DFT results

Fe8B3C (P422, #89) / SevenNet-l3i5 (machine-learned potential) / V/N 8.9 A^3/atom
NbIr3 (Pm-3m), +1.5% biaxial strain in the (001) plane / HSE06 / V/N 14.9 A^3/atom [experimental value: unstrained NbIr3 (Pm-3m): volume = 14.72 Å³/atom (diffraction)]